Calculated properties

At the HSE level, monoclinic nickel metavanadate (0 0 1) in C2/c (10.6 Å thick) shows a maximum local spin moment of 1.749 μB.

At the r²SCAN level, orthorhombic Ag2AsS3 (0 1 0) in Imm2 (11.4 Å thick) shows a WF of 5.66 eV.

According to HSE, tetragonal B2PAs (1 1 0) in I-42d (9.8 Å thick) has a surface formation energy of 1.89 J/m^2.

At the r²SCAN+rVV10 level, tetragonal YbNi4P2 (0 0 1) in P42/mnm (8.8 Å thick) (remark: doubtful: it includes the strain energy of another functional's geometry) shows a surface formation energy of 2.20 J/m^2.

At the HISS level, cubic Y6In2C in Fm-3m shows a near-Fermi-level density of states (DOS, window half-width ≈ 0.2 eV) of 0.745 states/eV per atom.

At the r²SCAN+rVV10 level, orthorhombic VNi3 in Pmmn shows a calculated Eg of 0.00 eV.

According to DFT-LDA, a two-dimensional structure of monoclinic ordered SnS0.25Se1.75 in Cm (number of layers: 1) (remark: doubtful) has an ionization energy of 6.03 eV.

At the rev-vdW-DF2 level, a neutral Sn-on-La antisite in LaSnSe in P4/nmm (24-atom cell) shows a near-Fermi-level density of states (DOS, window half-width ≈ 0.4 eV) of 0.486 states/eV per atom.

According to mBEEF, a neutral F interstitial defect in trigonal SrRhO6I in P312 (27-atom cell, chemical potentials of the pure elements) (remark: doubtful: it includes the strain energy of another functional's geometry) has a defect formation energy of -0.12 eV.

At the PET-OMAD-S (machine-learned potential) level, hexagonal AgAl in P63/m shows an atomic volume of 17.6 Å3/atom. In experiments on AgAl (R-3m), the volume is 17.18 Å³/atom (diffraction).

According to r²SCAN, the (100) surface of Cu3InSe4 in I-42m (5.6 Å film) has an ionization energy of 5.06 eV.

At the HSE level, monoclinic LaBiO3 (0 1 0) in P21/c (6.3 Å thick) shows a calculated Eg of 3.77 eV.

At the HSE level, the (001) surface of Ni2Cu in C2/c (8.1 Å film) (remark: doubtful: it includes the strain energy of another functional's geometry) shows a surface formation energy of 1.18 J/m^2.

According to HSE06+D3(BJ), orthorhombic LaTe2S in Cmcm has a calculated Eg of 0.00 eV.

According to DFT-LDA, substitutional Pt on the Ir site in tetragonal BaIrSnGe in P4/nmm (1-in-8 replacement) has a near-Fermi-level density of states (DOS, window half-width ≈ 0.4 eV) of 0.494 states/eV per atom.

According to GGA-PBEsol, Pt substituting for Zn in ZnTe in F-43m (1 in 16) (remark: doubtful) has a ΔE_sub of 1.85 eV.